DFT results

| Crystal | Symmetry | Case | Theory | Remark | Result | experimental value |
|---|---|---|---|---|---|---|
| Rh3Al | P-6m2 | fixed Co3Al cell | LAK | - | density of electronic states g(E) within roughly 0.2 eV on either side of the Fermi level 0.859 states/eV per atom; ⟨vF⟩ 3.815 10⁵ m/s | - |
| ordered MoSe1.5Te0.5 | P3m1 | uniaxially strained by -1% along [11-20] | PBE+D3(BJ) | - | direction-averaged hole mass mh (harmonic mean) 1.230 mₑ; strain energy Es 1.144 meV/atom; stress along the uniaxial loading direction (positive for tension) -1.698 GPa | - |
| Mo2Si5C7 | R3m | biaxially strained by +2% in the (0001) plane | PBEsol | - | lattice strain perpendicular to the (0001) planes -1.021 % | - |
| SrCdZnAs2 | P3m1 | biaxially strained by +3% in the (0001) plane | SevenNet-l3i5 (machine-learned potential) | - | atomic volume 26 Å^3/atom | - |
| double perovskite Ba2ZnOsO6 | - | at 3 GPa | HSEsol | - | calculated band-gap energy 0.0 eV | - |
| Li2BiNbO6 | P4/m | - | PBEsol | - | atomic volume 12 Å^3/atom | - |
| SnPt2S6 | - | sheet | r2SCAN | - | E_vac − E_CBM 4.7 eV | - |
| ZrTiSe3Te | P21/m | - | rev-vdW-DF2 | - | crystal density 5.712 g/cc; mean distance to the closest neighbouring atom 2.660 angstrom; lattice constant a 6.392 angstrom; b-axis length 3.681 angstrom; c-axis length 12.45 angstrom; cell angle beta (conventional cell) 90.08 deg | - |
| WSi | Cmmm | - | PBEsol | - | atomic volume 14 Å^3/atom | - |
| PdPt3SiGe3 | Pm | biaxially strained by -0.5% in the (001) plane | r2SCAN | - | lattice constant a 5.708 angstrom; b-axis length 3.640 angstrom; c-axis length 6.150 angstrom; crystal density 12.18 g/cc; mean distance to the closest neighbouring atom 2.463 angstrom; distance from germanium to the closest atom in its first coordination shell 2.473 angstrom | - |
| ordered TiSi0.5Ge0.5 | P2/m | biaxially strained by -1.5% in the (001) plane | PBEsol | - | longest Si–X distance (X = first-shell neighbor) 2.855 angstrom; lattice strain perpendicular to the (001) planes 1.317 % | - |
| Ru3Al | Fm-3m | fixed Cu3Al cell | LDA | without LO-TO splitting | maximum zone-center phonon frequency (no LO-TO splitting) 399 cm^-1 | - |
| CaSnZr2O6 | P4/mmm | fixed PbSnZr2O6 cell | r2SCAN | - | calculated minimum direct energy gap 3.071 eV | - |
| PtS2 | - | free-standing 2D crystal, fixed PtSe2 cell | MACE-MPA-0 (machine-learned potential) | without LO-TO splitting | maximum zone-center phonon frequency (no LO-TO splitting) 309 cm^-1 | - |
| Na4SSe | P4/mmm | - | GW (G0W0 from PBE) | - | calculated band-gap energy 3.9 eV | - |
| Li2O | Fm-3m | at 4.5 GPa | PBE | - | direction-averaged hole mass mh (harmonic mean) 1.351 mₑ | - |
| CrVO4-type PVO4 | Cmcm | -1.5% biaxial strain in the (001) plane | r2SCAN | - | lattice constant a 5.146 angstrom; b-axis length 7.673 angstrom; c-axis length 6.427 angstrom; crystal density 3.819 g/cc; mean distance to the closest neighbouring atom 1.595 angstrom; distance from oxygen to the closest atom in its first coordination shell 1.515 angstrom | PVO4 (Cmcm): a = 5.232, b = 7.774, c = 6.285 Å (X-ray diffraction, on the paper's own axes) |
| HgGa2S4 | Ama2 | - | rSCAN | - | calculated band-gap energy 1.1 eV | HgGa2S4 (I-4): band gap = 2.84 eV (single crystal, photoelectric measurements) |
| Cs2SiF6 | Fm-3m | under uniaxial strain of +2% in the [111] direction, other dimensions fixed | r2SCAN+D3(BJ) | - | εs 5 | - |
| Pb2HfTiO6 | I4/m | - | LDA | - | calculated band-gap energy 2.1 eV | - |
| ordered Zr0.5Ti0.5Se2 | - | free-standing 2D crystal | PBEsol | doubtful | density of electronic states g(E) within roughly 0.2 eV on either side of the Fermi level 0.175 states/eV per atom | - |
| TiSiC2 | R3m | uniaxially strained by +1.2% along [0001] | PBEsol | - | lattice constant a 3.161 angstrom; c-axis length 16.18 angstrom; crystal density 3.558 g/cc; mean distance to the closest neighbouring atom 1.935 angstrom; distance from titanium to the closest atom in its first coordination shell 1.994 angstrom; longest Ti–X distance (X = first-shell neighbor) 2.088 angstrom | - |
| BaCd2CSe | P3m1 | +2% biaxial strain in the (0001) plane, other dimensions held | LDA | - | strain energy Es 8.085 meV/atom; average of the two in-plane principal stresses (tension taken as positive) 2.745 GPa | - |
| Te3MoO12 | P4/m | - | MACE-MPA-0 (machine-learned potential) | - | wavenumber of the lowest-lying optical phonon at the Brillouin zone centre (negative if imaginary) -140.9 cm^-1 | - |
| VNbO4 | P-4m2 | - | PBEsol | doubtful: it includes the strain energy of another functional's geometry | formation energy -2.5 eV/atom | - |
| Sr2SnTiO6 | P4/mmm | initial symmetry P4mm | r2SCAN | - | crystal density 5.708 g/cc; mean distance to the closest neighbouring atom 2.131 angstrom; lattice constant a 3.999 angstrom; c-axis length 7.965 angstrom; minimum distance from Sn to any other atom 1.999 angstrom | - |
| W3ReSe8 | P-6m2 | - | PBE+D3(BJ) | - | net spin moment 0.0 μ_B/atom | - |
| Zn2SSe | P3m1 | +3% uniaxial strain along [11-20] | PET-OMat-S (machine-learned potential) | - | atomic volume 22 Å^3/atom | - |
| GeSe2 | - | free-standing 2D crystal | revTPSS | - | work function 5.6 eV | - |
| TaVO4 | Cmmm | spin polarization neglected | PBE | - | atomic volume 11 Å^3/atom | - |
| SbFeO3 | R3m | under uniaxial strain of +1.5% in the [0001] direction, other dimensions fixed | r2SCAN | - | net spin moment 0.0 μ_B/atom | - |
| ordered NiSi0.25Ge0.75 | Pm | at 1.5 GPa | PBE | - | density of electronic states g(E) within roughly 0.2 eV on either side of the Fermi level 0.315 states/eV per atom | - |